## HfMoN2 in P-3m1, #164
r2SCAN results
remark: doubtful
density of electronic states g(E) within roughly 0.2 eV on either side of the Fermi level: 0.238 states/eV per atom

## normal spinel Mg2TiO4
AM05 results
atomic volume: 10.6 A^3/atom

## Ag4SeTe in Pc
PBEsol results
remark: doubtful: the gap is so narrow that the bands may be crossed or inverted
calculated band gap: 0.08 eV

## KSbS2 in R-3m, #166
PBE results
E_f: -0.69 eV/atom

## Co3PtNi3 in R3m, #160, +2% strain along the [0001] axis, no transverse cell relaxation
EAM (force field) results
strain energy: 4.111 meV atom⁻¹
tension-positive uniaxial stress: 5.581 GPa

## MgZnSi2N4 in P2_1, #4, +1.6% strain along the [100] axis, no transverse cell relaxation
PBEsol results
remark: doubtful
reciprocal of the direction-averaged inverse hole effective mass: 1.264 m_0

## matlockite-type BaFCl in P4/nmm, at 3 GPa
PBE results
atomic volume: 22.7 A^3/atom
lab value: BaFCl (P4/nmm) at ambient pressure: volume 23.56 Å³/atom (diffraction)

## glaserite-type K3NaSe2O8, uniaxial strain ε = -3% along [1-100]
PBEsol results
strain energy: 2.236 meV atom⁻¹
tension-positive uniaxial stress: -1.492 GPa

## SrSe in Fm-3m, #225, under +2.4% shear between [001] and [110]
LDA results
remark: doubtful
conduction-band effective mass: 0.36 m_0

## TaVO5 in Pmn21
PET-OMAD-S+D3(BJ) (machine-learned potential) results
atomic volume: 12.7 A^3/atom
lab value: TaVO5 (Pnma): volume 16.19 Å³/atom (diffraction)

## LaPd2Ge2 in I4/mmm
TPSS results
density of electronic states g(E) within roughly 0.2 eV on either side of the Fermi level: 0.558 states/eV per atom

## PtNiSi2 in Pmc2_1, #26, biaxial ε_∥ = +1.6%, (010) plane
PBE results
atomic volume: 14.1 A^3/atom

## Ga2TeSe in R3m, #160, biaxial ε_∥ = -0.75%, (0001) plane
MACE-MPA-0+D3(BJ) (machine-learned potential) results
lowest zone-center optical phonon frequency (negative if imaginary): 51.52 cm^-1

## LaZn5 in P6/mmm, -1.6% biaxial strain in the (0001) plane
PBEsol results
lattice strain Δd/d_0 of the (0001) planes: 1.139 %

## chalcopyrite MgSiN2 in I-42d, -3.6% biaxial strain in the (001) plane
LDA results
atomic volume: 10.1 A^3/atom

## Sn2N2S in P6_3/mmc, #194
PET-OMAD-S (machine-learned potential) results
remark: doubtful: the cell is unstable against strain in DFT
elastic tensor component C11: 165.2 GPa
elastic tensor component C12: 169.0 GPa
elastic tensor component C13: 100.8 GPa
elastic tensor component C33: 169.5 GPa
elastic tensor component C44: -16.44 GPa